crystal	experiment	functional	volume [Å³ per atom]
cubic GaAs	volume 22.59 Å³/atom (diffraction)	LDA	22.1
zinc blende ZnO	ZnO (P63mc): volume 11.90 Å³/atom (293 K, diffraction)	rev-vdW-DF2	12.1